Simulation summary

trigonal Pb5MgSe3Te3 in P3m1
functional: MACE-MPA-0 (machine-learned potential)
shear modulus (Hill average): 19.87 GPa
Young's modulus (Hill average): 51.43 GPa
elastic constant C11: 63.99 GPa
elastic constant C12: 27.84 GPa
elastic constant C13: 32.22 GPa
elastic constant C33: 62.00 GPa

LuTe in P-6m2
functional: HISS
volume: 27.8 Å³ per atom
experiment: LuTe (Fm-3m): volume = 26.48 Å³/atom (diffraction)

hexagonal SrHgAs in P-6m2, cell parameters taken from SrAuAs
functional: DFT-HSE06
elastic constant C44: 33.41 GPa

monoclinic CsNaZn3O4 in Cm
functional: EV93
mean electron effective mass: 0.30 electron masses

tetragonal MnFe2Pt2Ni5 in P4/mmm, uniaxial strain ε = +0.5% along [100]
functional: CHGNet 0.3.0 (machine-learned potential)
volume: 12.3 Å³ per atom

tetragonal Ca3Ga2O6 in I4/mmm
functional: LAK
volume: 12.6 Å³ per atom

La2MoO6 in I-42m
functional: B3PW91
calculated band gap: 5.22 eV
experiment: band gap = 3.65 eV (powder, absorption edge from reflection spectrum)

Al4N2AsSb in Pmm2, +1% biaxial strain in the (100) plane
functional: optB88-vdW
density of states within about 0.2 eV of the Fermi level: 0.213 states/eV per atom

monoclinic Na2MgSnSSe3 in Cm
functional: MS0
formation energy: -0.99 eV per atom

orthorhombic GeSiCSn in I2_12_12_1, uniaxial strain ε = -1% along [010]
functional: DFT-PBEsol
energy relative to the unstrained cell: 0.780 meV/atom
uniaxial stress, positive in tension: -1.358 GPa

trigonal Mn6O in P-31m, uniaxial strain ε = -2.25% along [11-20]
functional: DFT-PBEsol
volume: 9.7 Å³ per atom

rhombohedral MgTiBr6 in R-3
functional: DFT-HSE06
remark: without LO-TO splitting
highest zone-center phonon frequency: 268 cm⁻¹

hexagonal TiWAlC in P-6m2
functional: DFT-PBEsol
density of states within about 0.2 eV of the Fermi level: 0.534 states/eV per atom

Ge2Bi2S5, two-dimensional (2D) nanosheet
functional: DFT-r2SCAN
electron affinity: 5.00 eV

tetragonal ordered Hg0.6Zn0.4S in I-4m2, uniaxial strain ε = +1% along [001]
functional: DFT-HSE06
calculated smallest direct gap: 1.255 eV
energy relative to the unstrained cell: 0.285 meV/atom
uniaxial stress, positive in tension: 0.393 GPa

tetragonal CsHg4Bi3 in P4/mmm
functional: M06-SX
calculated band gap: 0.00 eV